- LaMg2MnGaP4 (space group Cm): r²SCAN+rVV10 volume 22 Å³ per atom
- MnF3 (space group P6/m): r²SCAN+U+rVV10 volume 15 Å³ per atom; vs experimental value: MnF3 (C2/c): volume = 12.55 Å³/atom (diffraction)
- RuIrSn6 (space group P-1): r2SCAN volume 22 Å³ per atom
- Sn3Se5 (space group C2/m): r²SCAN+rVV10 volume 27 Å³ per atom